Relaxed structures from a DFT study of Pt on Nb's site in LiNbO3 (R3c)

They can include metastable forms and reference structures, such as a clean host or a free molecule. Learned potentials proposed many of the starting structures, and made any amorphous part.

A periodic cell (Li16Nb15O48Pt, charge -1), relaxed in r2SCAN with forces of up to 0.27 eV/Å left:
80
Lattice="-5.1376 -8.8986 0 -10.2753 0 0 -5.1376 -2.9662 -9.2559" pbc="T T T"
Li -5.138 -2.958 -9.226
Nb -17.953 -10.379 -8.561
Nb -12.86 -10.359 -8.562
Nb -15.414 -5.954 -8.558
Nb -10.272 -5.931 -8.541
O -14.54 -10.562 -7.682
O -17.287 -8.828 -7.675
O -12.158 -8.837 -7.68
O -14.415 -7.313 -7.675
O -9.294 -7.301 -7.662
O -11.954 -6.103 -7.668
O -6.821 -6.114 -7.688
O -9.582 -4.397 -7.663
O -11.85 -2.85 -7.678
O -9.354 -10.556 -7.634
O -14.748 -4.428 -7.61
O -6.737 -2.818 -7.626
Li -15.412 -8.903 -6.936
Li -10.288 -8.944 -6.898
Li -7.651 -4.453 -6.908
Li -12.862 -4.437 -6.897
Pt -5.142 -2.958 -6.402
Nb -12.846 -7.413 -6.231
Nb -7.706 -7.419 -6.235
Nb -10.27 -2.964 -6.232
O -16.105 -10.319 -5.362
O -13.837 -8.788 -5.36
O -16.299 -7.587 -5.354
O -11.171 -7.594 -5.362
O -8.385 -5.873 -5.37
O -11.267 -4.329 -5.368
O -10.947 -10.314 -5.324
O -8.677 -8.774 -5.345
O -13.534 -5.893 -5.35
O -6.137 -4.311 -5.313
O -13.744 -3.155 -5.317
O -8.616 -3.124 -5.336
Li -10.273 -5.932 -4.6
Li -5.136 -5.9 -4.642
Li -7.682 -1.499 -4.647
Li -2.599 -1.494 -4.641
Nb -10.308 -8.982 -3.967
Nb -12.898 -4.371 -3.971
Nb -7.614 -4.435 -3.971
Nb -15.412 -8.896 -3.919
O -9.618 -7.384 -3.058
O -11.863 -5.774 -3.055
O -9.35 -4.643 -3.061
O -11.98 -9.076 -3.036
O -6.813 -9.071 -3.038
O -14.721 -7.369 -3.031
O -6.706 -5.835 -3.036
O -4.245 -4.642 -3.012
O -12.142 -2.889 -3.035
O -7.03 -2.905 -3.002
O -9.296 -1.364 -3.032
O -4.141 -1.363 -3.01
Li -12.826 -7.382 -2.318
Li -7.743 -7.418 -2.322
Li -10.254 -2.997 -2.321
Li -5.136 -2.97 -2.307
Nb -10.28 -5.928 -1.702
Nb -5.151 -5.936 -1.605
Nb -7.705 -1.467 -1.607
Nb -2.557 -1.488 -1.604
O -8.382 -8.854 -0.708
O -13.545 -8.84 -0.712
O -11.287 -7.282 -0.745
O -6.131 -7.309 -0.724
O -13.759 -6.116 -0.7
O -8.612 -6.133 -0.734
O -10.939 -4.391 -0.734
O -5.831 -4.393 -0.723
O -3.558 -2.852 -0.725
O -8.701 -2.827 -0.707
O -6.034 -1.653 -0.716
O -11.162 -1.649 -0.713
Li -10.277 -8.877 -0.004
Li -12.828 -4.459 -0.002
Li -7.723 -4.455 -0.005

A periodic cell (Li16Nb15O48Pt, charge +1, atomic moments summing to 1.8 μB), relaxed in r2SCAN with forces of up to 0.37 eV/Å left:
80
Lattice="-5.1376 -8.8986 0 -10.2753 0 0 -5.1376 -2.9662 -9.2559" pbc="T T T"
Li -12.841 -7.383 -9.252
Li -10.258 -2.98 -9.252
Li -7.721 -7.42 -9.247
Nb -17.965 -10.377 -8.554
Nb -12.844 -10.363 -8.562
Nb -15.418 -5.944 -8.555
Nb -10.269 -5.936 -8.558
O -14.512 -10.579 -7.676
O -17.3 -8.836 -7.673
O -14.417 -7.297 -7.672
O -9.276 -7.288 -7.667
O -11.951 -6.136 -7.683
O -6.811 -6.098 -7.673
O -9.61 -4.391 -7.667
O -11.877 -2.839 -7.651
O -9.401 -10.557 -7.613
O -12.153 -8.867 -7.646
O -14.738 -4.395 -7.602
O -6.686 -2.847 -7.599
Li -12.821 -4.479 -6.955
Li -15.41 -8.901 -6.919
Li -10.268 -8.885 -6.914
Li -7.731 -4.459 -6.94
Pt -5.13 -2.954 -6.372
Nb -12.85 -7.412 -6.236
Nb -7.699 -7.416 -6.234
Nb -10.274 -2.958 -6.235
O -16.093 -10.318 -5.364
O -13.836 -8.776 -5.358
O -8.701 -8.765 -5.355
O -16.3 -7.595 -5.358
O -11.172 -7.604 -5.354
O -13.52 -5.85 -5.372
O -8.353 -5.847 -5.368
O -11.307 -4.311 -5.363
O -8.602 -3.154 -5.35
O -13.822 -3.086 -5.351
O -10.967 -10.374 -5.34
O -6.061 -4.297 -5.339
Li -15.393 -5.932 -4.652
Li -7.704 -10.342 -4.627
Li -10.258 -5.929 -4.64
Li -7.706 -1.502 -4.626
Nb -15.405 -8.896 -3.917
Nb -10.287 -8.911 -3.939
Nb -12.837 -4.471 -3.914
Nb -7.709 -4.432 -3.91
O -6.716 -5.812 -3.055
O -4.259 -4.629 -3.066
O -12.164 -2.913 -3.061
O -4.143 -1.374 -3.064
O -11.963 -9.083 -3.05
O -6.813 -9.086 -3.047
O -14.727 -7.355 -3.04
O -9.606 -7.378 -3.026
O -11.869 -5.815 -3.016
O -9.387 -4.646 -3.033
O -7.031 -2.911 -3.022
O -9.286 -1.364 -3.036
Li -12.857 -7.429 -2.307
Li -7.703 -7.434 -2.34
Li -10.266 -2.962 -2.322
Li -5.139 -2.965 -2.325
Nb -10.269 -5.938 -1.604
Nb -5.149 -5.931 -1.614
Nb -7.702 -1.468 -1.604
Nb -2.566 -1.493 -1.617
O -8.369 -8.856 -0.709
O -13.535 -8.829 -0.718
O -11.272 -7.294 -0.707
O -6.134 -7.301 -0.723
O -13.762 -6.119 -0.702
O -8.598 -6.116 -0.695
O -10.955 -4.404 -0.713
O -5.829 -4.392 -0.738
O -3.565 -2.854 -0.741
O -8.709 -2.82 -0.707
O -11.171 -1.664 -0.716
O -6.033 -1.655 -0.724
Li -15.405 -8.898 -0.057

A periodic cell (Li16Nb15O48Pt, charge +3, atomic moments summing to 1.8 μB), relaxed in r2SCAN with forces of up to 0.18 eV/Å left:
80
Lattice="-5.1376 -8.8986 0 -10.2753 0 0 -5.1376 -2.9662 -9.2559" pbc="T T T"
Li -7.764 -7.417 -9.242
Li -12.827 -7.346 -9.249
Nb -17.938 -10.371 -8.573
Nb -12.869 -10.339 -8.589
Nb -15.425 -5.954 -8.561
Nb -10.272 -5.936 -8.576
O -14.514 -10.595 -7.677
O -17.311 -8.839 -7.664
O -14.414 -7.278 -7.664
O -9.246 -7.264 -7.678
O -11.944 -6.176 -7.687
O -9.65 -4.381 -7.679
O -9.419 -10.586 -7.604
O -12.135 -8.905 -7.609
O -6.788 -6.076 -7.628
O -14.728 -4.347 -7.59
O -6.71 -2.881 -7.592
O -11.921 -2.842 -7.602
Li -10.238 -8.826 -6.973
Li -12.782 -4.534 -6.977
Li -7.806 -4.477 -6.975
Li -15.408 -8.898 -6.896
Pt -5.164 -2.961 -6.41
Nb -12.847 -7.421 -6.228
Nb -7.696 -7.415 -6.231
Nb -10.275 -2.954 -6.235
O -10.972 -10.465 -5.369
O -16.08 -10.321 -5.361
O -13.843 -8.776 -5.359
O -8.749 -8.766 -5.375
O -16.311 -7.607 -5.352
O -13.497 -5.85 -5.372
O -8.343 -5.839 -5.354
O -6.003 -4.291 -5.362
O -8.574 -3.184 -5.373
O -11.161 -7.633 -5.335
O -11.316 -4.308 -5.348
O -13.832 -3.037 -5.341
Li -10.261 -5.922 -4.687
Li -7.687 -10.299 -4.615
Li -15.359 -5.982 -4.62
Li -7.765 -1.504 -4.596
Nb -15.406 -8.898 -3.912
Nb -10.247 -8.814 -3.887
Nb -12.799 -4.508 -3.892
Nb -7.77 -4.452 -3.879
O -11.936 -9.09 -3.069
O -6.817 -9.096 -3.052
O -6.725 -5.804 -3.058
O -4.261 -4.627 -3.104
O -12.168 -2.925 -3.058
O -7.017 -2.907 -3.078
O -4.153 -1.38 -3.108
O -14.734 -7.354 -3.038
O -9.564 -7.337 -2.976
O -11.852 -5.842 -2.974
O -9.415 -4.623 -2.989
O -9.273 -1.363 -3.042
Li -5.14 -2.967 -2.35
Li -12.878 -7.453 -2.325
Li -7.661 -7.445 -2.342
Li -10.272 -2.92 -2.324
Nb -10.285 -5.916 -1.553
Nb -5.151 -5.922 -1.622
Nb -7.696 -1.471 -1.613
Nb -2.567 -1.5 -1.626
O -5.831 -4.389 -0.75
O -3.572 -2.852 -0.755
O -8.362 -8.85 -0.724
O -13.516 -8.828 -0.729
O -11.253 -7.307 -0.671
O -6.136 -7.29 -0.713
O -13.771 -6.128 -0.691
O -8.604 -6.08 -0.659
O -10.983 -4.393 -0.67
O -8.716 -2.809 -0.707
O -11.181 -1.661 -0.699
O -6.031 -1.66 -0.737
Li -15.393 -8.891 -0.161
Li -5.096 -0.049 -0.001

A periodic cell (Li16Nb15O48Pt, charge -3), relaxed in r2SCAN with forces of up to 0.34 eV/Å left:
80
Lattice="-5.1376 -8.8986 0 -10.2753 0 0 -5.1376 -2.9662 -9.2559" pbc="T T T"
Li -12.862 -7.434 -9.25
Li -10.21 -11.802 -9.135
Nb -17.929 -10.322 -8.598
Nb -12.844 -10.371 -8.537
Nb -15.412 -5.935 -8.538
Nb -10.269 -5.93 -8.52
O -9.334 -10.299 -7.907
O -14.537 -10.549 -7.663
O -17.235 -8.789 -7.676
O -12.161 -8.819 -7.664
O -9.296 -7.303 -7.655
O -6.83 -6.099 -7.663
O -14.414 -7.307 -7.65
O -11.948 -6.084 -7.64
O -14.725 -4.423 -7.622
O -9.559 -4.399 -7.65
O -11.841 -2.842 -7.648
O -6.734 -2.789 -7.596
Li -10.289 -8.991 -6.906
Li -15.411 -8.895 -6.927
Li -12.885 -4.36 -6.892
Li -7.622 -4.43 -6.858
Pt -5.115 -2.96 -6.362
Nb -12.847 -7.411 -6.218
Nb -7.715 -7.413 -6.223
Nb -10.293 -2.973 -6.237
O -11.269 -4.338 -5.354
O -16.103 -10.325 -5.335
O -10.94 -10.283 -5.293
O -13.831 -8.798 -5.339
O -8.667 -8.806 -5.346
O -16.31 -7.608 -5.325
O -11.176 -7.582 -5.348
O -8.498 -5.952 -5.335
O -13.556 -5.909 -5.322
O -6.311 -4.618 -5.281
O -13.691 -3.163 -5.293
O -8.622 -3.139 -5.338
Li -7.663 -1.527 -4.659
Li -5.15 -5.954 -4.599
Li -10.312 -5.934 -4.554
Li -2.592 -1.503 -4.649
Nb -10.302 -8.998 -3.967
Nb -7.601 -4.479 -3.976
Nb -12.914 -4.366 -3.958
Nb -15.413 -8.909 -3.904
O -11.875 -5.784 -3.07
O -9.419 -4.664 -3.065
O -11.978 -9.067 -3.021
O -6.81 -9.065 -3.011
O -14.726 -7.372 -3.031
O -9.607 -7.394 -3.047
O -4.289 -4.627 -3.027
O -12.136 -2.893 -2.994
O -7.02 -2.897 -3.004
O -9.31 -1.379 -3.009
O -4.13 -1.375 -2.986
O -6.744 -5.851 -2.915
Li -12.801 -7.36 -2.307
Li -7.759 -7.414 -2.284
Li -10.249 -3.028 -2.309
Li -5.147 -2.97 -2.3
Nb -10.257 -5.904 -1.719
Nb -5.146 -5.935 -1.585
Nb -7.685 -1.481 -1.614
Nb -2.55 -1.489 -1.583
O -11.273 -7.284 -0.801
O -13.685 -6.045 -0.827
O -13.517 -8.855 -0.718
O -8.39 -8.853 -0.693
O -6.108 -7.318 -0.696
O -8.607 -6.126 -0.721
O -10.933 -4.371 -0.726
O -5.82 -4.384 -0.691
O -3.542 -2.852 -0.697
O -8.681 -2.83 -0.687
O -6.012 -1.657 -0.704
O -11.158 -1.618 -0.684
Li -10.293 -8.851 -0.005
Li -12.793 -4.453 -0.004

A periodic cell (Li16Nb15O48Pt, charge -2, atomic moments summing to 1 μB), relaxed in r2SCAN with forces of up to 0.16 eV/Å left:
80
Lattice="-5.1376 -8.8986 0 -10.2753 0 0 -5.1376 -2.9662 -9.2559" pbc="T T T"
Li -12.861 -7.431 -9.253
Li -10.24 -11.824 -9.171
Nb -17.944 -10.358 -8.562
Nb -12.857 -10.365 -8.545
Nb -15.412 -5.947 -8.544
Nb -10.27 -5.929 -8.525
O -9.349 -10.449 -7.752
O -14.541 -10.552 -7.668
O -17.261 -8.815 -7.665
O -12.161 -8.828 -7.668
O -14.415 -7.312 -7.657
O -9.294 -7.304 -7.652
O -6.821 -6.11 -7.667
O -11.841 -2.854 -7.656
O -11.949 -6.093 -7.647
O -14.726 -4.43 -7.624
O -9.568 -4.4 -7.647
O -6.746 -2.809 -7.614
Li -10.289 -8.969 -6.904
Li -15.413 -8.896 -6.928
Li -12.873 -4.39 -6.89
Li -7.631 -4.438 -6.872
Pt -5.131 -2.964 -6.383
Nb -12.843 -7.409 -6.218
Nb -7.713 -7.416 -6.223
Nb -10.282 -2.971 -6.229
O -11.264 -4.333 -5.351
O -16.101 -10.322 -5.341
O -10.95 -10.29 -5.308
O -13.833 -8.79 -5.343
O -8.671 -8.792 -5.338
O -16.306 -7.597 -5.334
O -11.174 -7.583 -5.347
O -13.547 -5.901 -5.329
O -8.434 -5.911 -5.344
O -6.223 -4.452 -5.299
O -13.708 -3.16 -5.308
O -8.618 -3.129 -5.331
Li -7.67 -1.511 -4.654
Li -2.594 -1.499 -4.651
Li -10.284 -5.928 -4.566
Li -5.141 -5.923 -4.629
Nb -10.306 -8.994 -3.962
Nb -12.907 -4.368 -3.96
Nb -7.596 -4.448 -3.97
Nb -15.41 -8.9 -3.907
O -11.871 -5.776 -3.057
O -9.382 -4.657 -3.06
O -11.976 -9.073 -3.019
O -6.809 -9.068 -3.019
O -14.722 -7.369 -3.023
O -9.615 -7.39 -3.049
O -6.727 -5.843 -2.972
O -4.266 -4.629 -3.013
O -12.139 -2.892 -3.008
O -7.021 -2.899 -2.997
O -9.301 -1.37 -3.013
O -4.138 -1.372 -2.992
Li -12.806 -7.363 -2.297
Li -7.755 -7.414 -2.306
Li -10.248 -3.019 -2.32
Li -5.141 -2.967 -2.294
Nb -10.267 -5.915 -1.71
Nb -5.15 -5.937 -1.591
Nb -7.699 -1.472 -1.602
Nb -2.551 -1.487 -1.588
O -11.283 -7.277 -0.769
O -8.388 -8.851 -0.7
O -13.531 -8.848 -0.706
O -6.117 -7.31 -0.7
O -13.731 -6.086 -0.745
O -8.609 -6.129 -0.725
O -10.937 -4.38 -0.729
O -5.824 -4.387 -0.702
O -8.689 -2.835 -0.696
O -3.547 -2.85 -0.703
O -6.023 -1.656 -0.703
O -11.16 -1.632 -0.692
Li -10.285 -8.86 -0.011
Li -12.808 -4.458 0.001

A periodic cell (Li16Nb15O48Pt, atomic moments summing to 0.9 μB), relaxed in r2SCAN with forces of up to 0.23 eV/Å left:
80
Lattice="-5.1376 -8.8986 0 -10.2753 0 0 -5.1376 -2.9662 -9.2559" pbc="T T T"
Li -17.98 -7.42 -9.251
Li -12.849 -7.397 -9.254
Nb -17.965 -10.374 -8.564
Nb -12.851 -10.366 -8.563
Nb -15.416 -5.944 -8.558
Nb -10.27 -5.934 -8.55
O -14.521 -10.571 -7.676
O -12.157 -8.859 -7.659
O -17.29 -8.834 -7.673
O -14.419 -7.301 -7.673
O -9.286 -7.296 -7.666
O -11.952 -6.12 -7.673
O -6.816 -6.108 -7.686
O -9.594 -4.396 -7.661
O -11.866 -2.843 -7.671
O -9.372 -10.55 -7.624
O -14.748 -4.404 -7.6
O -6.707 -2.84 -7.605
Li -15.411 -8.9 -6.921
Li -10.274 -8.911 -6.909
Li -12.844 -4.455 -6.934
Li -7.69 -4.458 -6.913
Pt -5.13 -2.957 -6.374
Nb -12.849 -7.411 -6.235
Nb -7.701 -7.418 -6.237
Nb -10.278 -2.96 -6.235
O -16.1 -10.316 -5.363
O -13.835 -8.782 -5.359
O -16.299 -7.586 -5.354
O -11.174 -7.603 -5.36
O -13.536 -5.875 -5.358
O -8.375 -5.867 -5.373
O -11.301 -4.315 -5.372
O -10.966 -10.362 -5.326
O -8.688 -8.767 -5.349
O -6.106 -4.297 -5.303
O -13.78 -3.095 -5.334
O -8.623 -3.138 -5.337
Li -7.719 -10.365 -4.652
Li -5.132 -5.905 -4.653
Li -10.265 -5.93 -4.617
Li -7.699 -1.503 -4.64
Nb -10.299 -8.952 -3.956
Nb -7.635 -4.437 -3.958
Nb -15.409 -8.895 -3.92
Nb -12.872 -4.432 -3.936
O -9.358 -4.65 -3.054
O -11.972 -9.076 -3.043
O -6.814 -9.078 -3.042
O -14.722 -7.361 -3.033
O -9.613 -7.396 -3.044
O -11.87 -5.794 -3.046
O -6.714 -5.833 -3.034
O -4.251 -4.628 -3.03
O -12.153 -2.907 -3.047
O -7.036 -2.911 -3.004
O -9.295 -1.362 -3.032
O -4.145 -1.376 -3.037
Li -12.837 -7.403 -2.317
Li -7.727 -7.431 -2.336
Li -10.25 -2.987 -2.333
Li -5.143 -2.967 -2.303
Nb -10.259 -5.924 -1.655
Nb -5.155 -5.936 -1.611
Nb -7.702 -1.467 -1.609
Nb -2.56 -1.493 -1.615
O -8.377 -8.86 -0.709
O -13.54 -8.835 -0.716
O -11.272 -7.279 -0.734
O -6.126 -7.311 -0.712
O -13.761 -6.111 -0.705
O -8.6 -6.123 -0.714
O -10.944 -4.398 -0.726
O -5.831 -4.396 -0.727
O -3.56 -2.852 -0.731
O -8.702 -2.821 -0.702
O -11.167 -1.653 -0.713
O -6.032 -1.654 -0.719
Li -15.403 -8.894 -0.022
Li -10.269 -8.893 -0.004

A periodic cell (Li16Nb15O48Pt, charge +2, atomic moments summing to 2.6 μB), relaxed in r2SCAN with forces of up to 0.38 eV/Å left:
80
Lattice="-5.1376 -8.8986 0 -10.2753 0 0 -5.1376 -2.9662 -9.2559" pbc="T T T"
Li -12.83 -7.369 -9.248
Li -7.74 -7.421 -9.242
Li -10.251 -2.994 -9.25
Nb -17.964 -10.378 -8.557
Nb -12.852 -10.359 -8.563
Nb -15.42 -5.942 -8.559
Nb -10.269 -5.933 -8.569
O -14.516 -10.58 -7.673
O -17.308 -8.841 -7.668
O -14.414 -7.281 -7.669
O -9.26 -7.275 -7.677
O -11.944 -6.153 -7.683
O -9.626 -4.385 -7.674
O -9.412 -10.579 -7.606
O -12.145 -8.877 -7.633
O -6.793 -6.09 -7.642
O -14.731 -4.368 -7.591
O -6.697 -2.858 -7.588
O -11.894 -2.844 -7.637
Li -10.251 -8.852 -6.965
Li -12.799 -4.505 -6.97
Li -15.411 -8.896 -6.911
Li -7.764 -4.467 -6.948
Pt -5.148 -2.965 -6.372
Nb -12.849 -7.415 -6.236
Nb -7.702 -7.421 -6.236
Nb -10.279 -2.953 -6.238
O -10.988 -10.435 -5.357
O -16.091 -10.318 -5.362
O -13.846 -8.77 -5.362
O -8.735 -8.781 -5.373
O -16.313 -7.6 -5.352
O -8.357 -5.852 -5.358
O -13.508 -5.847 -5.372
O -11.316 -4.307 -5.359
O -6.035 -4.303 -5.368
O -8.596 -3.174 -5.363
O -11.167 -7.636 -5.347
O -13.842 -3.065 -5.345
Li -10.265 -5.928 -4.66
Li -7.69 -10.323 -4.613
Li -15.377 -5.954 -4.633
Li -7.755 -1.498 -4.627
Nb -15.408 -8.896 -3.915
Nb -10.246 -8.853 -3.899
Nb -12.813 -4.49 -3.9
Nb -7.748 -4.45 -3.898
O -11.939 -9.09 -3.068
O -6.719 -5.806 -3.061
O -4.256 -4.63 -3.081
O -12.166 -2.917 -3.06
O -7.012 -2.903 -3.081
O -4.143 -1.373 -3.072
O -6.817 -9.089 -3.049
O -14.73 -7.355 -3.039
O -9.576 -7.351 -2.996
O -11.856 -5.83 -2.997
O -9.398 -4.628 -3.009
O -9.278 -1.363 -3.044
Li -12.864 -7.441 -2.314
Li -7.673 -7.433 -2.329
Li -5.135 -2.97 -2.339
Li -10.271 -2.939 -2.322
Nb -10.275 -5.926 -1.565
Nb -5.149 -5.925 -1.617
Nb -7.698 -1.472 -1.616
Nb -2.566 -1.494 -1.616
O -8.365 -8.853 -0.708
O -13.52 -8.831 -0.73
O -11.263 -7.298 -0.689
O -6.139 -7.293 -0.721
O -13.767 -6.127 -0.696
O -8.602 -6.097 -0.674
O -10.97 -4.393 -0.688
O -5.828 -4.387 -0.747
O -3.563 -2.853 -0.743
O -8.705 -2.818 -0.712
O -11.169 -1.661 -0.712
O -6.03 -1.659 -0.736
Li -15.403 -8.888 -0.103

A periodic cell (Li16Nb15O48Pt, charge +5), relaxed in r2SCAN with forces of up to 0.88 eV/Å left:
80
Lattice="-5.1376 -8.8986 0 -10.2753 0 0 -5.1376 -2.9662 -9.2559" pbc="T T T"
Nb -17.896 -10.345 -8.615
Nb -12.898 -10.34 -8.6
Nb -15.416 -5.989 -8.593
Nb -10.272 -5.931 -8.59
O -14.532 -10.602 -7.684
O -17.317 -8.821 -7.675
O -14.397 -7.278 -7.674
O -9.224 -7.247 -7.683
O -11.94 -6.206 -7.689
O -9.671 -4.371 -7.683
O -12.124 -8.929 -7.573
O -6.753 -6.04 -7.568
O -14.745 -4.356 -7.558
O -11.955 -2.827 -7.566
O -9.399 -10.604 -7.548
O -6.687 -2.84 -7.531
Li -10.24 -8.795 -6.997
Li -12.77 -4.54 -6.98
Li -7.825 -4.474 -6.972
Li -15.408 -8.901 -6.888
Pt -5.138 -2.963 -6.4
Nb -12.849 -7.419 -6.225
Nb -7.699 -7.414 -6.235
Nb -10.29 -2.958 -6.231
O -13.854 -8.765 -5.364
O -8.768 -8.8 -5.401
O -13.515 -5.824 -5.388
O -6.002 -4.263 -5.366
O -8.563 -3.194 -5.397
O -10.942 -10.49 -5.333
O -16.075 -10.325 -5.349
O -16.325 -7.62 -5.343
O -11.172 -7.626 -5.317
O -8.361 -5.861 -5.331
O -11.308 -4.317 -5.335
O -13.869 -3.092 -5.348
Li -10.275 -5.923 -4.713
Li -7.683 -10.315 -4.617
Li -15.362 -5.987 -4.61
Li -7.775 -1.502 -4.611
Nb -15.407 -8.901 -3.91
Nb -10.251 -8.818 -3.898
Nb -12.79 -4.488 -3.898
Nb -7.767 -4.469 -3.896
O -11.931 -9.089 -3.054
O -4.263 -4.628 -3.107
O -6.992 -2.901 -3.12
O -9.251 -1.362 -3.055
O -4.138 -1.378 -3.1
O -6.814 -9.108 -3.042
O -14.749 -7.344 -3.039
O -9.567 -7.343 -2.968
O -11.862 -5.833 -2.966
O -6.734 -5.81 -3.046
O -9.404 -4.609 -2.973
O -12.155 -2.922 -3.046
Li -7.658 -7.461 -2.358
Li -12.895 -7.441 -2.359
Li -5.135 -2.969 -2.371
Li -10.255 -2.905 -2.352
Nb -10.272 -5.911 -1.575
Nb -5.165 -5.919 -1.628
Nb -7.69 -1.453 -1.621
Nb -2.563 -1.508 -1.627
O -5.829 -4.379 -0.759
O -3.573 -2.853 -0.754
O -13.527 -8.829 -0.712
O -8.342 -8.85 -0.707
O -11.24 -7.313 -0.666
O -6.138 -7.282 -0.682
O -13.787 -6.146 -0.683
O -10.999 -4.405 -0.65
O -8.721 -2.801 -0.722
O -11.182 -1.66 -0.671
O -6.035 -1.658 -0.732
O -8.61 -6.066 -0.635
Li -15.406 -8.883 -0.231
Li -2.651 -4.463 -0.01
Li -7.682 -4.363 -0.011
Li -5.077 -0.06 -0.017

A periodic cell (Li16Nb15O48Pt, charge +4, atomic moments summing to 0.9 μB), relaxed in r2SCAN with forces of up to 0.12 eV/Å left:
80
Lattice="-5.1376 -8.8986 0 -10.2753 0 0 -5.1376 -2.9662 -9.2559" pbc="T T T"
Li -12.826 -7.327 -9.254
Li -7.772 -7.412 -9.24
Nb -17.925 -10.358 -8.59
Nb -12.897 -10.323 -8.611
Nb -15.425 -5.965 -8.563
Nb -10.272 -5.935 -8.579
O -14.52 -10.597 -7.677
O -17.315 -8.828 -7.668
O -14.413 -7.28 -7.661
O -9.242 -7.253 -7.673
O -11.946 -6.19 -7.688
O -9.664 -4.376 -7.673
O -9.421 -10.581 -7.593
O -12.132 -8.918 -7.588
O -6.784 -6.06 -7.612
O -14.734 -4.344 -7.589
O -6.693 -2.86 -7.56
O -11.936 -2.826 -7.582
Li -10.234 -8.819 -6.979
Li -12.772 -4.543 -6.989
Li -7.814 -4.486 -6.975
Li -15.412 -8.895 -6.889
Pt -5.151 -2.959 -6.416
Nb -12.848 -7.418 -6.229
Nb -7.695 -7.415 -6.229
Nb -10.279 -2.954 -6.229
O -10.98 -10.462 -5.356
O -16.078 -10.321 -5.353
O -13.843 -8.766 -5.355
O -8.751 -8.776 -5.377
O -13.502 -5.827 -5.379
O -6.008 -4.285 -5.353
O -8.571 -3.185 -5.374
O -13.871 -3.064 -5.351
O -16.313 -7.61 -5.349
O -11.164 -7.624 -5.328
O -8.339 -5.842 -5.342
O -11.32 -4.306 -5.338
Li -10.256 -5.919 -4.7
Li -7.683 -10.298 -4.608
Li -15.36 -5.987 -4.62
Li -7.756 -1.5 -4.597
Nb -15.406 -8.896 -3.908
Nb -10.249 -8.8 -3.886
Nb -12.784 -4.506 -3.883
Nb -7.78 -4.451 -3.87
O -11.933 -9.091 -3.067
O -4.265 -4.617 -3.115
O -12.166 -2.921 -3.052
O -7.017 -2.908 -3.074
O -4.155 -1.38 -3.115
O -6.819 -9.098 -3.047
O -14.739 -7.346 -3.036
O -9.565 -7.329 -2.967
O -11.861 -5.847 -2.964
O -6.73 -5.801 -3.047
O -9.427 -4.618 -2.982
O -9.273 -1.357 -3.035
Li -7.661 -7.447 -2.358
Li -5.142 -2.961 -2.352
Li -12.886 -7.459 -2.33
Li -10.27 -2.91 -2.324
Nb -10.288 -5.907 -1.557
Nb -5.157 -5.919 -1.623
Nb -7.695 -1.466 -1.61
Nb -2.566 -1.5 -1.626
O -3.576 -2.847 -0.755
O -13.51 -8.82 -0.727
O -8.357 -8.842 -0.716
O -11.244 -7.305 -0.664
O -6.131 -7.288 -0.691
O -13.776 -6.124 -0.69
O -10.991 -4.392 -0.664
O -5.829 -4.386 -0.75
O -8.724 -2.8 -0.7
O -11.191 -1.657 -0.684
O -6.033 -1.658 -0.732
O -8.602 -6.062 -0.65
Li -15.383 -8.89 -0.188
Li -5.094 -0.054 -0.007

A periodic cell (Li16Nb15O48Pt, charge -5), relaxed in r2SCAN with forces of up to 0.24 eV/Å left:
80
Lattice="-5.1376 -8.8986 0 -10.2753 0 0 -5.1376 -2.9662 -9.2559" pbc="T T T"
Li -15.387 -3.061 -9.14
Nb -12.817 -10.445 -8.626
Nb -15.393 -6.028 -8.616
Nb -10.252 -6 -8.626
Nb -17.984 -10.39 -8.545
O -14.557 -4.565 -7.926
O -14.548 -10.554 -7.669
O -17.265 -8.851 -7.655
O -14.437 -7.383 -7.682
O -9.288 -7.353 -7.664
O -11.969 -6.094 -7.67
O -6.825 -6.121 -7.663
O -11.861 -2.872 -7.67
O -9.336 -10.554 -7.598
O -12.197 -8.863 -7.623
O -9.609 -4.447 -7.591
O -6.739 -2.869 -7.635
Li -15.385 -8.936 -6.951
Li -12.903 -4.434 -6.971
Li -10.325 -9.014 -6.88
Li -7.634 -4.486 -6.91
Pt -5.15 -3.008 -6.374
Nb -12.765 -7.399 -6.306
Nb -7.719 -7.403 -6.257
Nb -10.203 -2.982 -6.32
O -16.116 -10.323 -5.351
O -13.575 -5.881 -5.369
O -8.399 -5.874 -5.359
O -11.144 -10.008 -5.275
O -8.675 -8.77 -5.331
O -13.844 -8.702 -5.292
O -16.321 -7.574 -5.345
O -11.136 -7.442 -5.346
O -6.15 -4.399 -5.3
O -11.25 -4.26 -5.29
O -13.745 -3.164 -5.294
O -8.572 -3.114 -5.341
Li -15.393 -5.932 -4.668
Li -2.604 -1.513 -4.667
Li -12.877 -10.339 -4.638
Li -10.244 -5.868 -4.568
Nb -12.887 -4.429 -4.07
Nb -15.402 -8.954 -4.01
Nb -10.359 -8.959 -3.984
Nb -7.593 -4.422 -3.975
O -9.57 -7.296 -3.067
O -9.346 -4.606 -3.081
O -6.83 -9.047 -3.029
O -14.774 -7.405 -2.967
O -11.868 -5.815 -3.049
O -6.741 -5.836 -2.995
O -4.256 -4.638 -2.986
O -12.192 -2.919 -2.995
O -6.973 -2.875 -3.027
O -9.269 -1.388 -3.049
O -4.174 -1.367 -3.023
O -11.964 -8.995 -2.906
Li -12.839 -7.377 -2.293
Li -7.752 -7.422 -2.324
Li -10.28 -3.045 -2.346
Li -5.092 -2.977 -2.324
Nb -10.27 -5.977 -1.728
Nb -5.091 -5.954 -1.682
Nb -2.514 -1.482 -1.703
Nb -7.711 -1.484 -1.613
O -10.965 -4.393 -0.818
O -8.645 -2.923 -0.806
O -11.152 -1.666 -0.751
O -13.557 -8.859 -0.69
O -8.418 -8.841 -0.714
O -11.264 -7.291 -0.715
O -13.715 -6.121 -0.699
O -8.612 -6.115 -0.733
O -5.838 -4.402 -0.707
O -3.567 -2.796 -0.672
O -6.039 -1.646 -0.701
O -6.107 -7.269 -0.636
Li -10.266 -8.888 -0.022
Li -7.694 -4.515 -0.015
Li -12.805 -4.445 -0.044
